DFT results

Q: What does r2SCAN give for a (0001) slab of Pd₃Cu intermetallic (space group #194) (slab thickness = 4.4 Å)?
A: The average nearest-neighbor distance ⟨dNN⟩ is 2.644 Å, the distance between the top and bottom atomic planes of the slab is 2.239 Å and the shortest interatomic distance is 2.644 Å.

Q: What does WC give for dichlorobis(hydrazine)manganese(II) (space group #12)?
A: The largest on-site spin moment is 4.530 Bohr magnetons.

Task: estimate the HSE06 result for Si replacing As (Si_{As}) in a sheet of AsP (1 of 24 replaced).
Answer: calculated maximum gap around the Fermi energy 1.376 eV and calculated HOMO-LUMO gap 0.000 eV

Task: estimate the HSE06 result for a (001) slab of CrPd₃Au intermetallic (space group #15) (slab thickness = 6.8 Å) (remark: not the ground state; doubtful: it includes the strain energy of another functional's geometry).
Answer: surface energy 1.15 J/m2

Q: What does HSE06 give for a neutral vacant Ga site (Va_{Ga}) (next to 2 Ga and 8 Nb) in Nb₁₀Ga₃Sn₃ intermetallic (space group #1) (32-atom supercell, elemental reference states) (remark: doubtful: it includes the strain energy of another functional's geometry)?
A: The formation enthalpy is 3.53 eV.

Q: What does HSE06 give for Ga replacing Zn (Ga_{Zn}) (site 1 of 2) in ordered Cd₀.₂₅Zn₀.₇₅S (space group #115) (1 of 12 replaced)?
A: The calculated maximum gap around the Fermi energy is 2.433 eV and the calculated HOMO-LUMO gap is 0.000 eV.
Measurements on Cd0.25Zn0.75S (alloy, P63mc) find a band gap of 3.2 eV (film, optical absorption).

Task: estimate the PET-MAD-S 1.6 (machine-learned potential) result for ordered In₂Se₀.₂₅S₀.₇₅ (space group #8).
Answer: ω_max(Γ) of the simulation cell 198.8 cm^-1 and energy relative to the composition-weighted average of In₂Se and In₂S in their Cmcm forms 2.980 meV/atom

Task: estimate the r2SCAN result for Cl replacing Se (Cl_{Se}) in ordered ScSe₀.₂S₀.₈ (space group #166) (1 of 4 replaced).
Answer: unit cell dimension a 3.709 Å, c lattice constant 45.85 Å, average bond length at the dopant site (6 nearest neighbors) 2.902 Å and volume change per atom 0.107 %

Q: What does HSE06 give for a (110) slab of Y₂CoZn intermetallic (space group #123) (slab thickness = 7.2 Å)?
A: The calculated energy gap is 0.00 eV.

Q: What does LDA give for potassium silver gold sulfide (K₂AgAuS₂) (space group #38) (remark: doubtful)?
A: The volume is 23.1 Å³ per atom.

Q: What does r2SCAN give for a neutral vacant Al site (Va_{Al}) (site 3 of 4) in In₄Al₄PAs₇ (space group #160) (48-atom supercell) (remark: doubtful: the moment doesn't fit the electron count, so bands are partly filled on this k-mesh)?
A: The total magnetic moment per cell is 0.875 Bohr magnetons and the largest on-site spin moment is 0.075 Bohr magnetons.

Task: estimate the r2SCAN+rVV10 result for the (010) surface of Pb3SSe2 (space group C2/c) (12.8 Å film).
Answer: calculated energy gap 1.20 eV

Task: estimate the r2SCAN result for Ti3TaC3 (space group Cmcm).
Answer: heat of formation -0.90 eV/atom

Q: What does BEEF-vdW give for a (001) slab of Mg₂YGa₄ intermetallic (space group #15) (slab thickness = 14.4 Å) (remark: doubtful: it includes the strain energy of another functional's geometry)?
A: The surface energy is 0.90 J/m2.

Task: estimate the r2SCAN result for a neutral vacant Mg site (Va_{Mg}) (4-fold site) in Mg₄PdBi intermetallic (space group #15) (24-atom supercell).
Answer: max. displacement of host atoms 0.310 Å

Q: What does r2SCAN give for a neutral vacant H site (Va_{H}) in SrBeAsH (space group #129) (32-atom supercell)?
A: The average outward relaxation of the first-neighbor shell around the defect is 0.140 Å and the max. displacement of host atoms is 0.157 Å.

Q: What does PBEsol give for hexagonal close-packed elemental barium (101̄0) (slab thickness = 15.0 Å)?
A: The surface energy is 0.39 J/m2.

Q: What does HSE06 give for cadmium mercury zinc telluride (CdHg₂Zn₂Te₅) (space group #5)?
A: The unit cell dimension a is 14.24 Å, the lattice parameter b is 6.397 Å, the c lattice constant is 10.07 Å, the mass density is 6.528 g/cm³, the average nearest-neighbor distance ⟨dNN⟩ is 2.716 Å and the interaxial angle β in the conventional cell is 134.7 deg.

Task: estimate the PBEsol result for W substituting for Zr in ZrPd7As2 (space group I4/mmm) (1 in 5).
Answer: average DOS within approximately ±0.4 eV of the Fermi level 0.495 states/eV per atom

Q: What does HSE06+D3 give for a sheet of Hf4ZrS5Se5 (space group Cm) (1 layer) (remark: doubtful)?
A: The EA is 4.81 eV.

Task: estimate the r2SCAN result for the (010) surface of ZrSnO4 (space group C2/c) (10.6 Å film).
Answer: EA 4.32 eV

Q: What does r2SCAN give for manganese rhodium antimonide (Mn₂Rh₃Sb) (space group #164) (remark: without LO-TO splitting)?
A: The top zone-centre optical mode is 228 cm^-1.

Q: What does optB88-vdW give for scandium hafnium tin carbide (Sc₃HfSn₂C₂) (space group #156)?
A: The average DOS within approximately ±0.2 eV of the Fermi level is 0.349 states/eV per atom.

Q: What does r2SCAN+D3(BJ) give for a neutral Mo-on-Pd antisite in MoPd4 (space group I4/m) (30-atom cell)?
A: The average DOS within approximately ±0.4 eV of the Fermi level is 0.757 states/eV per atom.